Computed values

compound & space group & system & functional & atomic volume [Å3/atom] & lab value \\
\hline
Sr$_6$GeRu$_3$SbO$_{18}$ & P1, #1 & - & r2SCAN & 12.8 & - \\
Cu$_2$FeGa$_3$O$_7$ & R3m, #160 & - & r²SCAN+U+rVV10 & 10.9 & - \\
Ta7BiP & Pmmm & - & r²SCAN+rVV10 & 17.6 & - \\
MgAl2O4 & R3m & - & r2SCAN & 9.7 & MgAl2O4 (Fd-3m): volume = 9.42 Å³/atom (diffraction) \\
RuTaO$_5$ & P2$_1$/c, #14 & - & r²SCAN+rVV10 & 11.1 & - \\
V$_2$MoIn & Fm-3m, #225 & - & r2SCAN & 16.1 & - \\
double perovskite Cs$_2$AgInBr$_6$ & - & - & HSEsol & 32.6 & - \\
Ba$_2$RhO$_5$ & Pnma, #62 & - & r2SCAN & 14.9 & - \\
Ga6B & R-3m & - & r2SCAN & 16.1 & - \\
NiScAlS4 & Cc & - & r²SCAN+rVV10 & 17.9 & - \\
Bi2RuO6 & C2/c & - & r2SCAN & 13.1 & - \\
LiPd$_4$Be$_3$ & Im-3m, #229 & - & r2SCAN & 11.3 & - \\
CsAuSn$_2$ & Fd-3m, #227 & - & r2SCAN & 34.6 & - \\
CaFe2ScN3 & P21/m & - & r2SCAN & 12.1 & - \\
Ti$_2$WO$_7$ & P-1, #2 & no spin & r²SCAN+rVV10 & 10.8 & - \\
Fe$_3$Ga$_2$Ge & P6/mmm, #191 & - & r2SCAN & 14.7 & - \\
Gd2RuO5 & P42/m & - & r2SCAN & 13.8 & - \\
La5RuSn3 & P63/mcm & - & r2SCAN & 31.7 & - \\
Nb$_3$V$_2$O$_8$ & P-1, #2 & - & r2SCAN & 11.2 & - \\
ZrSnSiO$_6$ & P2/c, #13 & - & r2SCAN & 11.8 & - \\
YMn2Co & F-43m, no. 216 & - & r2SCAN & 17.2 & - \\
Mo$_2$O(PO$_4$) & I4$_1$/amd, #141 & - & r²SCAN+U & 12.6 & - \\
PdGa$_2$O$_3$ & R-3m, #166 & - & r2SCAN & 12.1 & - \\
Sr$_2$Cu$_2$IrO$_5$ & I4/mmm, #139 & - & r2SCAN & 12.9 & - \\
NiTi$_2$NbN$_5$ & C2/m, #12 & - & r2SCAN & 9.7 & - \\
Nb$_9$VO$_{25}$ & P-1, #2 & - & r²SCAN+rVV10 & 11.7 & - \\
In$_2$B & P2$_1$/m, #11 & - & r2SCAN & 20.4 & - \\
Sr$_2$RuNbO$_6$ & P-62c, #190 & - & r2SCAN & 12.8 & - \\
CuW$_2$O$_6$ & R32, #155 & - & r2SCAN & 11.6 & - \\
Nb2BN & Cmcm & - & r2SCAN & 11.0 & - \\
InAlO & Cc, #9 & no spin & r2SCAN & 16.9 & - \\
Lu4O5 & P1 & - & r2SCAN & 14.5 & - \\